GGA-PBEsol gives ZnCd2Mg3Te6 (space group No. 115) a static permittivity of 10.
In experiments on Ga0.4Al0.6N (alloy, P63mc), the band gap is 5.0 eV (film, 10 K, band-edge photoluminescence peak). HSE gives ordered Ga0.4Al0.6N (space group No. 160) (biaxially strained by -3.6% in the (0001) plane) a calculated smallest direct gap of 4.361 eV.
PET-OMat-S (machine-learned potential) gives SnPbGe2 (space group Pmc21) (remark: without LO-TO splitting) a top optical phonon of 205 cm⁻¹.
HSE predicts that Zn3CuRh2 (space group No. 65) has a density of states within about 0.2 eV of the Fermi level of 0.125 states/eV per atom.
GGA-PBEsol predicts that Pb2W6GeP3 (space group No. 35) has an energy of formation of 0.1 eV per atom.
DFT-LDA predicts that MgYAg2Si2 (space group P-3m1) has a density of states within about 0.2 eV of the Fermi level of 0.309 states/eV per atom.
PET-OMat-S (machine-learned potential) gives In3Mg2 (space group No. 166) a shear modulus (Hill average) of 16.18 GPa, a Young's modulus (Hill average) of 42.40 GPa, an elastic constant C11 of 61.23 GPa, an elastic constant C12 of 30.54 GPa, an elastic constant C13 of 17.00 GPa and an elastic constant C33 of 83.60 GPa.
HSE predicts that LaAuZnSb2 (space group P3m1) has a calculated band gap of 0.2 eV.
GGA-PBEsol predicts that FeCaOTe (space group No. 11) (lattice parameters set to CaFeOSe values) has a calculated band gap of 0.4 eV.
rMS-RPBEl predicts that RuMgAs (space group No. 129) has an energy of formation of -0.4 eV per atom.
GW (G0W0@PBE) predicts that Al3BN2P2 (space group No. 115) (biaxially strained by +1.6% in the (001) plane) has a calculated smallest direct gap of 1.519 eV.
Experiment gives unstrained AlP (zincblende, F-43m) a smallest direct gap of 3.62 eV (298 K). HSEsol predicts that aluminum phosphide (space group No. 136) (+3% uniaxial deformation along [001], cell otherwise fixed) has a calculated smallest direct gap of 2.149 eV.
HSE predicts that CuRhLa2C (space group No. 123) has an elastic constant C33 of 318.2 GPa, an elastic constant C44 of 22.29 GPa, a Poisson's ratio (Hill average) of 0.307, a longitudinal speed of sound in a polycrystal of 4.637 km/s, a transverse speed of sound in a polycrystal of 2.445 km/s and an elastic Debye temperature of 291.8 K.
PET-MAD-S 1.6 (machine-learned potential) gives Sr5TeSe4 (space group I4/mmm) (at 1 GPa) (remark: without LO-TO splitting) a top optical phonon of 190 cm⁻¹.
rSCAN predicts that GaBP2 (space group P-4m2) has a mean electron mass of 0.26 electron masses.
r²SCAN gives WLiCs2F6 (space group No. 225) a density of states within about 0.2 eV of the Fermi level of 1.613 states/eV per atom.
HISS predicts that VMoS2Se2 (space group P-6m2) has a largest spin moment on one atom of 1.203 μB.
GGA-PBEsol predicts that CuAuZr2 (space group No. 25) (remark: without LO-TO splitting) has a top optical phonon of 206 cm⁻¹.
r²SCAN gives Mn2MoO6 (space group No. 162) a net moment of 0.9 μB per atom.
HSE gives Al4Ti2Hf (space group No. 139) an energy of formation of -0.4 eV per atom.
r²SCAN gives Ag3AlGa2O6 (space group C2/m) (on the lattice of Na3AlGa2O6) (remark: without LO-TO splitting) a top optical phonon of 649 cm⁻¹.
r²SCAN gives AlTiMg2 (space group No. 123) (lattice parameters set to Mg2TiSn values) a resistivity from phonons at 300 K (in the basal plane) of 18.10 μΩ cm, a resistivity from phonons at 300 K (along c) of 22.38 μΩ cm, an electron-phonon coupling constant λ of 0.184 and an electrons' mean free path at 300 K of 9.408 nm.
r²SCAN predicts that InPdTi2 (space group No. 123) (remark: doubtful: it includes the strain energy of another functional's geometry) has an energy of formation of -0.4 eV per atom.
AM05 predicts that GaZnLa (space group No. 194) has a volume of 23 Å³ per atom.
r2SCAN+D3(BJ) predicts that ZrSe3 (space group P21/m) (-1% uniaxial strain along [010]) has a longest distance from Se to its first shell of neighbours of 2.886 Å and a mean transverse strain of 0.233 %.
MACE-MPA-0 (machine-learned potential) gives Ga2Pt2LuSr (space group No. 164) (remark: without LO-TO splitting) a top optical phonon of 174 cm⁻¹.
PBEsol on HSE06 bands + SOC gives In2SSe2 (space group No. 8) an electron mobility at 300 K (mean over directions) of 291.8 cm²/(V s).
GGA-PBEsol predicts that calcium magnesium silicide (space group No. 62) has a shear modulus (Hill average) of 41.03 GPa, a Young's modulus (Hill average) of 97.95 GPa, a Poisson's ratio (Hill average) of 0.194, a longitudinal speed of sound in a polycrystal of 6.863 km/s, a transverse speed of sound in a polycrystal of 4.231 km/s and an elastic Debye temperature of 493.5 K.
rigid-ion Morse (force field) predicts that rutile germanium dioxide (space group No. 136) ([001], [110] shear strain component = +1.5%) has a lowest optical phonon at the zone centre (negative if imaginary) of 216.6 cm⁻¹.
r²SCAN gives Cu2MgSiSeTe3 (space group No. 8) a lowest optical phonon at the zone centre (negative if imaginary) of 52.81 cm⁻¹.
DFT-LDA predicts that In2SnS2Te2 (space group No. 160) has a volume of 26 Å³ per atom.
AM05 gives D022 InPd3 (under an applied pressure of 5 GPa) a volume of 15 Å³ per atom.